We ran BLYP on Ag3Zn (Pm-3m) and found that its volume is 18 Å³/atom.

When monoclinic HfI2P2Sn (Pm, #6) is calculated with rev-vdW-DF2, the volume is 30 Å³/atom.

We ran SevenNet-l3i5 (machine-learned potential) on cubic Ce-Sn compound Ce3Sn (Pm-3m, #221) and found that its volume is 28 Å³/atom. When it is measured, the volume is 29.90 Å³/atom (diffraction).

When tetragonal nickel cobalt silicide (NiCoSi2) (P4/mmm, #123) is calculated with DFT (PBE), the volume is 11 Å³/atom.

We ran DFT (PBE) on trigonal ordered Sn0.5Si0.125Ge0.375 (P3m1, #156) (+1.5% equibiaxial strain in (0001)) and found that its volume is 30 Å³/atom.

When tetragonal lithium gallium oxide (LiGaO2) (P4/mmm, #123) is calculated with SevenNet-l3i5+D3(BJ) (machine-learned potential), the volume is 8 Å³/atom. Measurements on LiGaO2 (Pna21) find a volume of 10.75 Å³/atom (diffraction).

We ran PET-OMat-S (machine-learned potential) on monoclinic ordered NiSi0.25Ge0.75 (Pm, #6) and found that its volume is 13 Å³/atom.

We ran rVV10 on hexagonal aluminum nitride (AlN) (P6_3/mmc, #194) and found that its volume is 16 Å³/atom. As measured, AlN (P63mc) has a volume of 10.43 Å³/atom (diffraction).

When trigonal H6LiMg2NaPd2 (P-3m1, #164) is calculated with DFT (PBE), the volume is 12 Å³/atom.

We ran DFT (PBE) on Cs3As5O9 (P31m) and found that its volume is 24 Å³/atom. Experimentally, Cs3As5O9 (P31m) has a volume of 21.95 Å³/atom (diffraction).

When orthorhombic ordered NbAs0.5P0.5 (Imm2, #44) (uniaxial strain ∥ [001]: +1%) is calculated with SevenNet-0 (machine-learned potential), the volume is 17 Å³/atom.

We ran PET-OMAD-S (machine-learned potential) on cubic mercury antimonide (Hg3Sb) (Fm-3m, #225) and found that its volume is 24 Å³/atom.

When orthorhombic hafnium zirconium titanium silicide (HfZrTi2Si4) (Pmmm, #47) (external pressure of 3 GPa) is calculated with DFT (r2SCAN), the volume is 16 Å³/atom.

We ran r2SCAN+D3(BJ) on rock salt AgBr (Fm-3m, #225) and found that its volume is 24 Å³/atom. Experiment gives it a volume of 24.04 Å³/atom (diffraction).

When monoclinic Ti-Mo-Fe compound Ti2MoFe (P2/m, #10) (uniaxial strain ∥ [001]: +2%) is calculated with EAM (force field), the volume is 15 Å³/atom.

When trigonal Mn-Fe-Ni compound MnFe2Ni9 (P-3m1, #164) (+3% equibiaxial strain in (0001)) is calculated with DFT (PBE), the volume is 12 Å³/atom.